Computed values

crystal & space group & theory & result & observed \\
\hline
stannite CuZn2InS4 & I-42m & r2SCAN & m* of holes parallel to the (001) plane 0.99 mₑ; hole mass parallel to the c-axis 1.3 mₑ & - \\
tetragonal CdTe & I4/m, no. 87 & r2SCAN+rVV10 & m* of holes parallel to the (001) plane 2.0 mₑ; hole mass parallel to the c-axis 0.21 mₑ & CdTe (F-43m): hole mass 0.72 mₑ (of the heavy hole); CdTe (zincblende, F-43m): hole mass 0.66 m_e \\
Ag2TeS3 & Cc & r2SCAN & hole effective mass along [010] 1.4 mₑ; hole effective mass along a 1.4 mₑ; hole effective mass m_h* normal to the (001) plane 5.0 mₑ & - \\
triclinic C28H26Cl6N4Pt & P-1, no. 2 & r2SCAN+rVV10 & hole mass 5° off [011] 6.0 mₑ; hole mass 5° off the bc-plane normal 10 mₑ; hole mass 7° off [01−1] 26 mₑ & - \\